r²SCAN run on ScAg₂Zn (space group Fm3̄m, no. 225) finished: E_f = -0.2 eV per atom
PET-MAD-S 1.6 (machine-learned potential) run on MgHfN₂ (space group P3m1, no. 156) finished: V/N = 12 Å3/atom
HSE run on LaAlTiO₅ (space group C2/c, no. 15), +3% biaxial strain in the (001) plane finished: calculated minimum vertical band gap = 5.339 eV, hole conductivity effective mass (directional harmonic mean) = 3.997 m₀, energy relative to the unstrained structure = 16.73 meV/atom, average in-plane stress (tensile positive) = 7.128 GPa
GGA-PBEsol run on Ni₈AuPdSn₂ (space group P3m1, no. 156) finished: calculated VBM–CBM gap = 0.0 eV
r²SCAN run on NdRh₆Ge₄ (space group P6̄m2, no. 187), at 16 GPa finished: R at 589 nm = 52.64 %, refractive index at 193 nm = 1.853, imaginary refractive index (193 nm) = 1.927
HSE run on Zn₃V₂O₈ (space group R3̄m, no. 166), +1% biaxial strain in the (0001) plane finished: a = 6.077 angstrom, c-axis length = 13.76 angstrom, volumetric mass density = 4.824 g/cm3, average nearest-neighbor distance ⟨dNN⟩ = 1.786 angstrom, d_min(Zn–first shell) = 2.037 angstrom, maximum first-shell bond length around zinc = 2.178 angstrom; vs experiment: unstrained Zn3V2O8 (Cmce): density 5000 kg/m³
rSCAN run on NbRh₂Zn (space group I4/mmm, no. 139) finished: E_f = -0.6 eV per atom
HISS run on Mn₂Co₃Au₃ (space group Pmmm, no. 47) (remark: doubtful: it relaxed to a cell whose proportions differ from the given one's by over 8%) finished: magnetic moment per atom = 1.8 μB per atom
HSE run on Au2InBi (space group P4/mmm) finished: softest optical mode frequency at q = 0 (negative if unstable) = 21.89 cm⁻¹
HSE run on Ca₅P₈ (space group C2/m, no. 12), -1% biaxial strain in the (001) plane finished: calculated VBM–CBM gap = 1.9 eV
SevenNet-0 (machine-learned potential) run on AlGa3Sn4O14 (space group P1) finished: V/N = 14 Å3/atom
HSE run on Hf4ZrFe5 (space group P4/mmm) finished: V/N = 15 Å3/atom
rev-vdW-DF2 run on Hf₂ZrNbS₈ (space group P3m1, no. 156), +1.6% uniaxial strain along [1-100] finished: V/N = 22 Å3/atom
MACE-MPA-0 (machine-learned potential) run on TiAgGa (space group P6₃/mmc, no. 194) finished: V/N = 16 Å3/atom
r²SCAN run on MgCd2Zn2O5 (space group C222) finished: V/N = 14 Å3/atom
HSE run on Ag₁₅P₄S₁₆Cl₃ (space group I4̄3d, no. 220), +1.5% biaxial strain in the (110) plane finished: V/N = 23 Å3/atom; vs experiment: unstrained Ag15P4S16Cl3 (I-43d): volume 21.49 Å³/atom (diffraction)
GGA-PBEsol run on Mg₆Si₂NF (space group Fm3̄m, no. 225) finished: softest optical mode frequency at q = 0 (negative if unstable) = -80.36 cm⁻¹
PET-OMat-S (machine-learned potential) run on Ti₂Au₃ (space group Cmcm, no. 63) (remark: without LO-TO splitting) finished: maximum zone-center phonon frequency (no LO-TO splitting) = 224 cm⁻¹
HSE run on BaMoBiO6 (space group P312) finished: calculated VBM–CBM gap = 0.0 eV
GGA-PBEsol run on WSi₂ (space group Pnma, no. 62), -1.6% biaxial strain in the (001) plane finished: V/N = 14 Å3/atom; vs experiment: unstrained WSi2 (I4/mmm): volume 13.48 Å³/atom (diffraction)
r²SCAN run on Ca₃HfCrO₇ (space group I4mm, no. 107) finished: volumetric mass density = 5.047 g/cm3, average nearest-neighbor distance ⟨dNN⟩ = 2.047 angstrom, a = 3.947 angstrom, c-axis length = 19.54 angstrom, average Cr-site bond length (6 nearest neighbors) = 1.935 angstrom
r²SCAN run on SrIn₂SnO₆ (space group R3̄, no. 148), +0.5% biaxial strain in the (0001) plane finished: V/N = 16 Å3/atom
PET-OMat-S (machine-learned potential) run on Ca₂NiPdO₆ (space group R3, no. 146) finished: softest optical mode frequency at q = 0 (negative if unstable) = 179.9 cm⁻¹
DFT-LDA run on cubic double perovskite Sr₂AlNbO₆, +2.25% biaxial strain in the (111) plane (remark: doubtful: the result may have an error that comes from the set-up or the analysis) finished: conduction-band effective mass = 0.88 m₀